## Ga₂AlB₂P₅ in Cm, at the lattice parameters of Ga₂AlB₂As₅
PBEsol results
remark: without LO-TO splitting
top optical phonon: 601 cm-1

## Mg₂YPd₃ in P4/mmm
PBEsol results
remark: without LO-TO splitting
top optical phonon: 304 cm-1

## YTeO in Cmce
PBEsol results
remark: without LO-TO splitting
top optical phonon: 472 cm-1

## FrK2I2Br in Cm
r2SCAN results
remark: without LO-TO splitting
top optical phonon: 133 cm-1

## V5Pd in Cmmm, -1.5% uniaxial strain along [001]
SevenNet-l3i5 (machine-learned potential) results
remark: without LO-TO splitting
top optical phonon: 269 cm-1

## Te₃SeO₈ in C2, external pressure of 2 GPa
r2SCAN results
remark: without LO-TO splitting
top optical phonon: 813 cm-1

## CdPbSn₂S₃Se in Pm, at the lattice parameters of PbGeSn₂S₃Se
PET-OMAD-S (machine-learned potential) results
remark: without LO-TO splitting
top optical phonon: 234 cm-1

## BaCa3Se4 in Cmmm, on the lattice of BaCa3S4
r2SCAN results
remark: without LO-TO splitting
top optical phonon: 263 cm-1

## NbRh₂Hg in I4/mmm
PBEsol results
remark: without LO-TO splitting
top optical phonon: 189 cm-1

## ScPt₂Zn in P4/mmm
PET-OMAD-S (machine-learned potential) results
remark: without LO-TO splitting
top optical phonon: 290 cm-1

## B1 CdS
vdW-DF-C09 results
remark: without LO-TO splitting
top optical phonon: 156 cm-1
expt.: CdS (F-43m): highest zone-centre phonon 246 cm⁻¹ (film, 4.1 nm, 100 K, in situ resonant Raman)

## Mg₃Sn₂Se₅ in R3̄m
MACE-MPA-0 (machine-learned potential) results
remark: without LO-TO splitting
top optical phonon: 290 cm-1